Computed values

| Formula | Symmetry | Case | Method | Remark | Electron work function [eV] | experimental value |
|---|---|---|---|---|---|---|
| L10 NiFe | P4/mmm | (1 0 1) surface, 6.2 Å film | LDA | - | 5.0 | - |
| NbWS₄ | - | phosphorus substituting for sulfur (next to 1 Nb and 2 W) in a sheet, 6.25% P | PBEsol | doubtful | 5.9 | - |
| NbWTe₄ | Cm | 2D slab, 2 layers | LDA | - | 5.2 | - |
| hcp iridium | - | (0001) surface, 11.1 Å film | vdW-DF-C09 | - | 5.3 | Ir (Fm-3m): work function 5.67 eV (one particular crystal face) |
| SrAg2Si2 | I4/mmm | (100) surface, 4.4 Å film | PBE | - | 3.6 | - |
| MnP-type zirconium monotelluride | - | (0 0 1) surface, 14.0 Å film | PBE | - | 3.7 | - |
| Hf₂Nb₃ | Fmmm | (0 1 0) surface, 7.4 Å film | PBE | - | 4.4 | - |
| Fe₃Sn | P6₃/mmc | (0001) surface, 4.3 Å film | WC | - | 4.4 | - |
| CoCuAl₂ | P4/mmm | (1 1 0) surface, 4.0 Å film | PBEsol | - | 4.8 | - |
| Ni₃Fe | I4/mmm | (1 0 0) surface, 5.2 Å film | PBEsol | - | 4.8 | - |
| iridium monosilicide (IrSi) | P2₁3 | (0 0 1) surface, 7.1 Å film | HSE06 | doubtful: the step to a band edge, which was taken from another method's bands, may not hold here | 4.8 | IrSi (Pnma): work function 5.08 eV (photoemission in UHV) |
| CoNiCu | P3m1 | (112̄0) surface, 3.7 Å film | r2SCAN | - | 4.3 | - |